DFT results

Measurements on unstrained Bi3 O2 S3 (I4/mmm) find a volume of 20.31 Å³/atom (diffraction). tetragonal Bi3 O2 S3 [I4/mmm] (-1.5% uniaxial strain parallel to [100]) was studied in r2SCAN+D3(BJ)-ATM, where its volume equals 20.5 Å³ per atom.

Within PBEsol, trigonal Al1 In1 N1 Sb1 [P3m1] is found to have a volume of 21.3 Å³ per atom.

Within PBEsol, cubic Ag1 Au1 Ni2 [Fm-3m] is found to have a bulk modulus of 178 GPa.

Within PBEsol, orthorhombic Ge1 Li2 Se2 Te1 [Imm2] ((001) in-plane biaxial strain of +3%) (remark: doubtful) is found to have a static dielectric constant of 9.8.

Within PBEsol, Be2CdZn3Te6 [P3m1] (+3% shear strain between [1-100] and [11-20]) is found to have a calculated smallest direct gap of 1.218 eV.

tetragonal Al1 B4 N5 [I-4m2] (-1% uniaxial strain parallel to [110]) was studied in GFN1-xTB (tight binding), where its energy relative to the unstrained cell equals 0.994 meV/atom and its uniaxial stress, positive in tension equals -4.593 GPa.

Experiment gives ZnS (8-layer polytype, P63mc) at ambient pressure a volume of 19.71 Å³/atom (diffraction). Within r2SCAN, 8H-ZnS [P63mc] (at 6 GPa) is found to have a volume of 18.3 Å³ per atom.

monoclinic C1 N2 Ta3 [Cm] was studied in PBEsol, where its density of states within about 0.2 eV of the Fermi level equals 0.446 states/eV per atom, its Drude plasma energy (mean over directions) equals 3.986 eV and its resistivity times mean free path, ρλ (mean over directions) equals 13.11 10⁻¹⁶ Ω m².